* HfZr2NbN4 (I-4m2, tetragonal): r²SCAN elastic constant C33 599.6 GPa, elastic constant C44 115.6 GPa, Poisson's ratio (Hill average) 0.265, longitudinal speed of sound in a polycrystal 7.318 km/s, transverse speed of sound in a polycrystal 4.136 km/s, elastic Debye temperature 605.0 K
* CdZn2S2Te (P3m1, trigonal): GGA-PBEsol elastic constant C33 108.6 GPa, elastic constant C44 20.23 GPa, Poisson's ratio (Hill average) 0.329, longitudinal speed of sound in a polycrystal 4.277 km/s, transverse speed of sound in a polycrystal 2.161 km/s, elastic Debye temperature 250.3 K
* K4HgP2 (R-3m): GGA-PBEsol elastic constant C33 44.43 GPa, elastic constant C44 5.97 GPa, Poisson's ratio (Hill average) 0.286, longitudinal speed of sound in a polycrystal 3.247 km/s, transverse speed of sound in a polycrystal 1.778 km/s, elastic Debye temperature 180.6 K
* wurtzite BeTe: GGA-PBEsol elastic constant C33 138.4 GPa, elastic constant C44 33.24 GPa, Poisson's ratio (Hill average) 0.225, longitudinal speed of sound in a polycrystal 4.713 km/s, transverse speed of sound in a polycrystal 2.808 km/s, elastic Debye temperature 329.8 K
* K4ZnP2 (R-3m): GGA-PBEsol elastic constant C33 45.58 GPa, elastic constant C44 5.19 GPa, Poisson's ratio (Hill average) 0.291, longitudinal speed of sound in a polycrystal 3.874 km/s, transverse speed of sound in a polycrystal 2.103 km/s, elastic Debye temperature 217.1 K
* GaBP2 (P-4m2, tetragonal): GGA-PBEsol elastic constant C33 227.7 GPa, elastic constant C44 99.95 GPa, Poisson's ratio (Hill average) 0.212, Vickers hardness (empirical estimate) 12.63 GPa, longitudinal speed of sound in a polycrystal 7.735 km/s, transverse speed of sound in a polycrystal 4.678 km/s
* NaSnN (P6_3mc, hexagonal): GGA-PBEsol elastic constant C33 89.08 GPa, elastic constant C44 15.39 GPa, Poisson's ratio (Hill average) 0.253, longitudinal speed of sound in a polycrystal 4.561 km/s, transverse speed of sound in a polycrystal 2.623 km/s, elastic Debye temperature 335.2 K
* ordered Sc0.5Ga0.5N (P3m1, trigonal), -1.5% biaxial strain in the (0001) plane: GGA-PBEsol elastic constant C33 230.6 GPa, elastic constant C44 44.89 GPa, energy relative to the unstrained cell 4.493 meV/atom, mean in-plane stress, positive in tension -3.803 GPa, Poisson's ratio (Hill average) 0.347, longitudinal speed of sound in a polycrystal 7.229 km/s
* ordered In0.5Al0.5N (R3m, rhombohedral): GGA-PBEsol elastic constant C33 345.0 GPa, elastic constant C44 61.20 GPa, Poisson's ratio (Hill average) 0.300, Vickers hardness (empirical estimate) 11.30 GPa, longitudinal speed of sound in a polycrystal 6.913 km/s, transverse speed of sound in a polycrystal 3.693 km/s
* TiW3Al2C2 (P3m1): GGA-PBEsol elastic constant C33 342.7 GPa, elastic constant C44 151.3 GPa, Poisson's ratio (Hill average) 0.247, longitudinal speed of sound in a polycrystal 5.732 km/s, transverse speed of sound in a polycrystal 3.321 km/s, elastic Debye temperature 465.7 K
* Ti2TaAl5 (P4/mmm, tetragonal): r²SCAN elastic constant C33 229.4 GPa, elastic constant C44 106.7 GPa, Poisson's ratio (Hill average) 0.220, longitudinal speed of sound in a polycrystal 6.727 km/s, transverse speed of sound in a polycrystal 4.032 km/s, elastic Debye temperature 527.9 K
* epsilon-HfH2: GGA-PBEsol elastic constant C33 184.1 GPa, elastic constant C44 47.84 GPa, Poisson's ratio (Hill average) 0.383, longitudinal speed of sound in a polycrystal 4.217 km/s, transverse speed of sound in a polycrystal 1.835 km/s, elastic Debye temperature 302.8 K
* VMo3N4 (P-6m2): GGA-PBEsol elastic constant C33 820.9 GPa, elastic constant C44 167.5 GPa, Poisson's ratio (Hill average) 0.260, longitudinal speed of sound in a polycrystal 8.742 km/s, transverse speed of sound in a polycrystal 4.976 km/s, elastic Debye temperature 777.0 K
* rutile-type IrO2, at 9 GPa: GGA-PBEsol elastic constant C33 737.5 GPa, elastic constant C44 108.9 GPa, Poisson's ratio (Hill average) 0.373
* GeSi2 (P3m1, trigonal): GGA-PBEsol elastic constant C33 181.2 GPa, elastic constant C44 53.16 GPa, Poisson's ratio (Hill average) 0.219, Vickers hardness (empirical estimate) 8.927 GPa, longitudinal speed of sound in a polycrystal 6.934 km/s, transverse speed of sound in a polycrystal 4.157 km/s
* WC-type ZrS: GGA-PBEsol elastic constant C33 301.6 GPa, elastic constant C44 145.2 GPa, Poisson's ratio (Hill average) 0.245, longitudinal speed of sound in a polycrystal 6.881 km/s, transverse speed of sound in a polycrystal 3.999 km/s, elastic Debye temperature 510.8 K
* rutile ZnF2: GGA-PBEsol elastic constant C33 198.5 GPa, elastic constant C44 34.42 GPa, Poisson's ratio (Hill average) 0.357; vs measured: C33 = 192.2 GPa, C44 = 39.5 GPa, Poisson's ratio = 0.334 (rutile, 296 K, Hill average from single-crystal elastic constants, ultrasonic pulse)
* AlB2N2P (I-4m2, tetragonal), -2.4% biaxial strain in the (001) plane: GGA-PBEsol elastic constant C33 455.9 GPa, elastic constant C44 205.7 GPa, energy relative to the unstrained cell 14.51 meV/atom, mean in-plane stress, positive in tension -10.68 GPa, Poisson's ratio (Hill average) 0.216, longitudinal speed of sound in a polycrystal 11.96 km/s
* HfZr2C2N (P3m1, trigonal): r²SCAN elastic constant C33 483.5 GPa, elastic constant C44 188.3 GPa, Drude plasma energy (mean over directions) 5.209 eV, Drude plasma energy (in the basal plane) 5.715 eV, Drude plasma energy (along c) 4.008 eV, resistivity times mean free path, ρλ (mean over directions) 16.40 10⁻¹⁶ Ω m²
* ordered Ga0.5In0.5N (R-3m, rhombohedral): GGA-PBEsol elastic constant C33 417.5 GPa, elastic constant C44 109.3 GPa, Poisson's ratio (Hill average) 0.294, longitudinal speed of sound in a polycrystal 6.398 km/s, transverse speed of sound in a polycrystal 3.458 km/s, elastic Debye temperature 517.9 K
* TaP (P-6m2): GGA-PBEsol elastic constant C33 447.1 GPa, elastic constant C44 215.3 GPa, Poisson's ratio (Hill average) 0.244, longitudinal speed of sound in a polycrystal 5.892 km/s, transverse speed of sound in a polycrystal 3.428 km/s, elastic Debye temperature 454.2 K
* α-BeSO4: GGA-PBEsol elastic constant C33 93.63 GPa, elastic constant C44 34.21 GPa, Poisson's ratio (Hill average) 0.118, longitudinal speed of sound in a polycrystal 5.582 km/s, transverse speed of sound in a polycrystal 3.673 km/s, elastic Debye temperature 526.0 K
* B2NP (P-4m2, tetragonal), -1% uniaxial strain along [001]: GGA-PBEsol elastic constant C33 505.4 GPa, elastic constant C44 253.2 GPa, energy relative to the unstrained cell 1.242 meV/atom, uniaxial stress, positive in tension -4.527 GPa, Poisson's ratio (Hill average) 0.150, longitudinal speed of sound in a polycrystal 12.75 km/s
* C40 VSi2 (P6222): GGA-PBEsol elastic constant C33 467.4 GPa, elastic constant C44 140.0 GPa, Poisson's ratio (Hill average) 0.172, longitudinal speed of sound in a polycrystal 9.144 km/s, transverse speed of sound in a polycrystal 5.753 km/s, elastic Debye temperature 813.4 K; vs measured: C33 = 422.3 GPa (experimental value quoted from Chu et al. 1996), C44 = 135.7 GPa (experimental value quoted from Chu et al. 1996), Poisson's ratio = 0.158 (single crystal, Hill average of measured single-crystal elastic constants), longitudinal speed of sound = 8.757 km/s (ultrasonic), transverse speed of sound = 5.535 km/s (ultrasonic), Debye temperature = 560 K (calorimetric)
* AlB2-type ZrB2: GGA-PBEsol elastic constant C33 455.8 GPa, elastic constant C44 265.2 GPa, Poisson's ratio (Hill average) 0.134, longitudinal speed of sound in a polycrystal 9.635 km/s, transverse speed of sound in a polycrystal 6.265 km/s, elastic Debye temperature 946.6 K; vs measured: C33 = 436.1 GPa (single crystal, 300 K), C44 = 247.5 GPa (single crystal, 300 K), Poisson's ratio = 0.11 (polycrystal), Debye temperature = 910 K
* alpha-Ta2C (P-3m1, trigonal): GGA-PBEsol elastic constant C33 526.2 GPa, elastic constant C44 138.9 GPa, Poisson's ratio (Hill average) 0.267, longitudinal speed of sound in a polycrystal 5.581 km/s, transverse speed of sound in a polycrystal 3.147 km/s, elastic Debye temperature 436.7 K
* Be (P6_3/mmc, hexagonal), at 6 GPa: GGA-PBEsol elastic constant C33 425.9 GPa, elastic constant C44 177.8 GPa, Poisson's ratio (Hill average) 0.073, longitudinal speed of sound in a polycrystal 13.68 km/s, transverse speed of sound in a polycrystal 9.284 km/s, elastic Debye temperature 1539 K; vs measured: Be (P63/mmc) at ambient pressure: Poisson's ratio = 0.08, longitudinal speed of sound = 12.89 km/s (isotropic), transverse speed of sound = 8.71 km/s; Be (hcp, P63/mmc) at ambient pressure: C33 = 336.4 GPa (single crystal); Be (hexagonal, P63/mmc) at ambient pressure: C44 = 164.6 GPa (single crystal, 225 K), Debye temperature = 1000 K (mean characteristic temperature)
* SnSiO4 (I41/a): GGA-PBEsol elastic constant C33 220.1 GPa, elastic constant C44 53.64 GPa, Poisson's ratio (Hill average) 0.339, longitudinal speed of sound in a polycrystal 7.136 km/s, transverse speed of sound in a polycrystal 3.522 km/s, elastic Debye temperature 550.5 K
* BAlP2 (P3m1, trigonal): GGA-PBEsol elastic constant C33 303.4 GPa, elastic constant C44 54.53 GPa, Poisson's ratio (Hill average) 0.228, Vickers hardness (empirical estimate) 10.84 GPa, longitudinal speed of sound in a polycrystal 8.812 km/s, transverse speed of sound in a polycrystal 5.230 km/s
* W3Nb2 (R-3m, rhombohedral): r²SCAN elastic constant C33 344.6 GPa, elastic constant C44 116.8 GPa, Drude plasma energy (mean over directions) 6.376 eV, Drude plasma energy (in the basal plane) 6.573 eV, Drude plasma energy (along c) 5.961 eV, resistivity times mean free path, ρλ (mean over directions) 10.01 10⁻¹⁶ Ω m²
* ordered AlP0.5As0.5 (P3m1, trigonal): GGA-PBEsol elastic constant C33 158.9 GPa, elastic constant C44 33.21 GPa, Poisson's ratio (Hill average) 0.280, Vickers hardness (empirical estimate) 6.177 GPa, longitudinal speed of sound in a polycrystal 6.605 km/s, transverse speed of sound in a polycrystal 3.653 km/s
* Pt5AlP (P4/mmm): GGA-PBEsol elastic constant C33 386.6 GPa, elastic constant C44 76.55 GPa, Poisson's ratio (Hill average) 0.346, longitudinal speed of sound in a polycrystal 4.679 km/s, transverse speed of sound in a polycrystal 2.269 km/s, elastic Debye temperature 309.5 K